PBEsol predicts that a Cu-on-Pt substitution (Cu_Pt) (site 4 of 4) in Ti₄Pt₄Ge₃Si (R3m) (1 in 12) (remark: doubtful) has a net spin magnetization integrated over the cell of 0.998 Bohr magnetons and a largest local spin magnetic moment μ_spin of 0.133 Bohr magnetons.
r2SCAN+SOC predicts that a Hg-on-Ga substitution (Hg_Ga) (9-fold site) in YPd₆Ga₄ (P6̄m2) (1 in 12) (remark: doubtful: it includes the strain energy of another functional's geometry) has an energy of substitution of 1.86 eV.
HSE06 gives a neutral N vacancy (next to 2 Ga and 2 In) in In3Ga2AlN6 (P2) (24-atom cell) a theoretical E_LUMO − E_HOMO of 0.000 eV.
HSE06 gives the (101̄0) facet of Cu₅In (P6̄2m) (7.9 Å film) (remark: doubtful: it includes the strain energy of another functional's geometry) a specific surface energy of 1.42 J/m2.
LDA predicts that the (010) surface of AgInTe2 (Pna21) (13.6 Å film) has an electron affinity χ of 4.49 eV.
PBEsol+DMFT gives neutral Ga on the In site (Ga_In) in ordered Ni₃In₀.₅Ga₀.₅ (P4/mmm) (32-atom cell) a maximum long-time d-shell magnetic moment in the paramagnetic phase of 0.213 Bohr magnetons and a maximum equal-time d-shell moment of 1.024 Bohr magnetons.
PBEsol gives the (110) facet of VCo₈ (I4/mmm) (10.4 Å film) (remark: doubtful) a specific surface energy of 3.00 J/m2.
r2SCAN gives the (010) facet of IrPdSi₂ (Pmc2₁) (12.1 Å film) (remark: doubtful) a vacuum work function of 4.31 eV.
HSE03 gives a freestanding sheet of NiTa₂F₁₂ (P1̄) (2 layers) an electron affinity χ of 4.12 eV.
HSE06 predicts that the (100) facet of MoRh₄Pt₄ (I4/mmm) (12.2 Å film) (remark: doubtful: it includes the strain energy of another functional's geometry) has a specific surface energy of 2.53 J/m2.
B3PW91 predicts that In₆NAs₅ (P3m1) has a theoretical widest band gap in the vicinity of the Fermi level of 0.412 eV and a theoretical E_LUMO − E_HOMO of 0.412 eV.
optB88-vdW predicts that a Pb-on-Tl substitution (Pb_Tl) (6-fold site) in Nb₂Tl₅S₄Cl₉ (Immm) (1 in 10) has an energy of substitution of 0.96 eV.
r2SCAN predicts that SrBi₂HfSO₅ (P1) (remark: doubtful: the cell and its end members may not have kept one structure) has an energy of mixing ΔE_mix (reference states: SrBi₂HfO₆ and SrBi₂HfS₆, both in space group R3) of -21.32 meV atom⁻¹.
r2SCAN gives the (101) surface of Ru2Al3 (I4/mmm) (9.0 Å film) a DOS within ~0.2 eV of E_F of 0.355 states/eV per atom.
HSE06 gives an As-on-Si substitution (As_Si) in MgSiO₃ post-perovskite (Cmcm) (1 in 12) a theoretical widest band gap in the vicinity of the Fermi level of 2.938 eV, a theoretical E_LUMO − E_HOMO of 1.304 eV, a net spin magnetization integrated over the cell of 1 Bohr magnetons and a largest local spin magnetic moment μ_spin of 0.253 Bohr magnetons. When undoped MgSiO3 (enstatite, Pbca) is measured, the band gap is 8.8 eV (300 K, normal-incidence specular reflectance).
PBEsol gives the (112̄0) facet of B₃P₂As (P3m1) (9.8 Å film) a VBM depth below vacuum of 5.40 eV.
BEEF-vdW predicts that a freestanding sheet of ScPoBr (Pmmn) (1 layer) has a formation energy per atom of -1.30 eV atom⁻¹.
r2SCAN predicts that PbTe₂ (Pa3̄) has a formation energy per atom of -0.29 eV atom⁻¹.
rVV10 gives a sheet of NiSe2 (P-3m1) (2 layers) a DOS within ~0.2 eV of E_F of 0.503 states/eV per atom.
PBEsol predicts that the (110) surface of Fe4CoPd2Ni (P4mm) (5.6 Å film) has an average distance from each atom to its closest neighbor of 2.448 angstrom, a film thickness t from the outermost nuclear positions of 4.071 angstrom and a shortest interatomic contact of 2.303 angstrom.
r2SCAN gives a F-on-O substitution (F_O) in NiPtO₃ (R3̄) (1 in 24) (remark: not the ground state) a length of lattice vector a of 5.161 angstrom, a lattice parameter c of 13.75 angstrom, a ⟨d⟩ from the doped site to its 4 NNs of 2.192 angstrom and a lattice volume change on a per-atom basis of 0.916 %.
rVV10 gives a Nb-on-Ta substitution (Nb_Ta) in TaSn₃S₇Se (P3m1) (1 in 4) a DOS within ~0.4 eV of E_F of 0.234 states/eV per atom.
r2SCAN predicts that a neutral B interstitial in BaZnIn3 (I4mm) (25-atom cell) has a DOS within ~0.4 eV of E_F of 0.312 states/eV per atom.
PET-MAD-S 1.6 (machine-learned potential) predicts that a neutral C vacancy (Vac_C) (site 5 of 5) in Nb₃WVC₅ (R3m) (40-atom cell, from the pure elements) has an energy of formation of -0.30 eV.
HSE06 predicts that a neutral Co vacancy (V_Co) (site 2 of 3) in Co₃Ni₄Al₇ (Pm) (28-atom cell) has a DOS within ~0.4 eV of E_F of 0.325 states/eV per atom.
r2SCAN predicts that Re substituting for W (next to 8 V and 6 W) in TaV2W3 (P4/mmm) (1 in 12) has an energy of substitution of -0.84 eV.
DD-RSH-CAM predicts that w-BN (P63mc) has a theoretical widest band gap in the vicinity of the Fermi level of 7.605 eV and a theoretical E_LUMO − E_HOMO of 7.605 eV. When BN (P63/mmc) is measured, the optical gap is 5.96 eV (deep-UV photoluminescence).
HSE06 gives a (110) film of MgSc2Ir (about 9 Å thick (on the ordered crystal's own axes)) a DOS within ~0.2 eV of E_F of 0.596 states/eV per atom.
r2SCAN+D3(BJ) gives Si2SSe3 (C2/m) a mean atomic volume of 27.1 Å3/atom.
r2SCAN gives a neutral Pd vacancy (V_Pd) in Mg₃YPd₄ (P4/mmm) (32-atom cell) a DOS within ~0.4 eV of E_F of 0.385 states/eV per atom.
r2SCAN gives neutral Te on the Mo site (Te_Mo) (site 2 of 2) in WMo₂VTe₈ (P1) (24-atom cell) (remark: doubtful) a DOS within ~0.4 eV of E_F of 0.261 states/eV per atom, a spin polarization near E_F of 10.95 %, a net spin magnetization integrated over the cell of 1.976 Bohr magnetons and a largest local spin magnetic moment μ_spin of 1.768 Bohr magnetons.
HSE06 gives the (001) surface of V4Rh4Co (I4/mmm) (7.3 Å film) a DOS within ~0.2 eV of E_F of 0.891 states/eV per atom.